{"compound": "K3RbPd6Te8", "space_group": "C2", "method": "PBE", "density [g/cm³]": 5.399, "mean distance to the nearest neighbour [Å]": 2.910, "lattice constant a [Å]": 6.876, "lattice constant b [Å]": 28.16, "lattice constant c [Å]": 6.817, "β of the conventional cell [°]": 119.8}
{"compound": "tetragonal Hf1 La1 Na1 O6 Sn1", "space_group": "I-4", "method": "r2SCAN", "density [g/cm³]": 7.074, "lattice constant a [Å]": 5.643, "mean distance from Hf to its 6 nearest neighbours [Å]": 2.056, "mean distance from Sn to its 6 nearest neighbours [Å]": 2.053}
{"compound": "orthorhombic ordered Na0.5Li0.5AlO2", "space_group": "C2221", "method": "PBEsol", "density [g/cm³]": 2.645, "mean distance to the nearest neighbour [Å]": 1.850, "lattice constant a [Å]": 7.231, "lattice constant b [Å]": 7.687, "lattice constant c [Å]": 6.683, "mean distance from Li to its 4 nearest neighbours [Å]": 2.065}
{"compound": "Sn3Ge3C2", "space_group": "R3m", "method": "PBEsol", "density [g/cm³]": 5.920, "mean distance to the nearest neighbour [Å]": 2.004, "lattice constant a [Å]": 7.756, "lattice constant c [Å]": 9.659, "mean distance from C to its nearest neighbour [Å]": 1.387, "mean distance from Ge to its nearest neighbour [Å]": 2.144}
{"compound": "orthorhombic ordered Sn0.75Si0.25", "space_group": "Fmm2", "method": "r2SCAN", "density [g/cm³]": 4.855, "mean distance to the nearest neighbour [Å]": 2.632, "lattice constant a [Å]": 4.437, "lattice constant b [Å]": 11.13, "lattice constant c [Å]": 10.65, "mean distance from Si to its 4 nearest neighbours [Å]": 2.633}
{"compound": "rhombohedral gadolinium aluminate", "space_group": "R-3c", "method": "PBE", "density [g/cm³]": 7.297, "mean distance to the nearest neighbour [Å]": 1.990, "lattice constant a [Å]": 5.337, "lattice constant c [Å]": 12.85, "mean distance from Gd to its 3 nearest neighbours [Å]": 2.304, "lab value": "GdAlO3 (perovskite, Pnma): density = 7.4 g/cm³ (theoretical full density)"}
{"compound": "tetragonal ordered Mn3Fe3GaAs0.5P0.5", "space_group": "I-42m", "method": "PBEsol", "density [g/cm³]": 8.277, "mean distance to the nearest neighbour [Å]": 2.493, "lattice constant a [Å]": 5.049, "lattice constant c [Å]": 14.32, "mean distance from As to its 12 nearest neighbours [Å]": 2.519, "mean distance from P to its 12 nearest neighbours [Å]": 2.496}
{"compound": "Mg4Sn2SiGeN8", "space_group": "P1", "method": "PBEsol", "density [g/cm³]": 4.540, "mean distance to the nearest neighbour [Å]": 1.905, "lattice constant a [Å]": 5.285, "lattice constant b [Å]": 5.657, "lattice constant c [Å]": 6.697, "mean distance from Ge to its 4 nearest neighbours [Å]": 1.867}
{"compound": "Al5Ga3B2As10", "space_group": "R3m", "method": "PBE", "density [g/cm³]": 4.209, "mean distance to the nearest neighbour [Å]": 2.371, "mean distance from Ga to its 4 nearest neighbours [Å]": 2.464, "mean distance from Al to its 4 nearest neighbours [Å]": 2.456}
{"compound": "HfZrTa2Nb2N6", "space_group": "Cm", "method": "PBE", "density [g/cm³]": 11.24, "mean distance to the nearest neighbour [Å]": 2.203, "lattice constant a [Å]": 12.29, "lattice constant b [Å]": 3.036, "lattice constant c [Å]": 7.658, "β of the conventional cell [°]": 111.2}
{"compound": "Li3AsO4", "space_group": "Pmn21", "method": "PBEsol", "density [g/cm³]": 3.158, "mean distance to the nearest neighbour [Å]": 1.803, "lattice constant a [Å]": 6.277, "lattice constant b [Å]": 5.393, "lattice constant c [Å]": 4.963, "mean distance from As to its 4 nearest neighbours [Å]": 1.716, "lab value": "density = 3.07 g/cm³ (orthorhombic, 288 K), a = 6.276 Å (powder X-ray diffraction, on the paper's own axes)"}
{"compound": "triclinic ordered Si2.5Sn0.25Ge0.25C2", "space_group": "P1", "method": "PBE", "density [g/cm³]": 3.652, "mean distance to the nearest neighbour [Å]": 1.867, "lattice constant a [Å]": 5.725, "lattice constant b [Å]": 5.726, "lattice constant c [Å]": 8.880, "mean distance from Ge to its 3 nearest neighbours [Å]": 2.019}
{"compound": "rhombohedral ordered Mg0.5Zn1.5SnO4", "space_group": "R-3m", "method": "PBE", "density [g/cm³]": 5.836, "mean distance to the nearest neighbour [Å]": 2.032, "lattice constant a [Å]": 6.175, "lattice constant c [Å]": 15.14, "mean distance from Zn to its 6 nearest neighbours [Å]": 2.130, "mean distance from Mg to its 6 nearest neighbours [Å]": 2.109}
{"compound": "L12 Ag3Au", "method": "PBEsol", "density [g/cm³]": 12.97, "mean distance to the nearest neighbour [Å]": 2.867, "lattice constant a [Å]": 4.055, "mean distance from Au to its 12 nearest neighbours [Å]": 2.867, "mean distance from Ag to its 12 nearest neighbours [Å]": 2.867}
{"compound": "orthorhombic scandium tantalate", "space_group": "Cmc21", "method": "PBEsol", "density [g/cm³]": 6.362, "mean distance to the nearest neighbour [Å]": 1.951, "lattice constant a [Å]": 3.710, "lattice constant b [Å]": 15.71, "lattice constant c [Å]": 5.193, "mean distance from Sc to its 9 nearest neighbours [Å]": 2.477}
{"compound": "zircon-type ScAsO4", "space_group": "I41/amd", "method": "PBEsol", "density [g/cm³]": 4.385, "mean distance to the nearest neighbour [Å]": 1.779, "lattice constant a [Å]": 6.739, "lattice constant c [Å]": 6.132, "mean distance from As to its 4 nearest neighbours [Å]": 1.706, "lab value": "a = 6.71, c = 6.113 Å (zircon)"}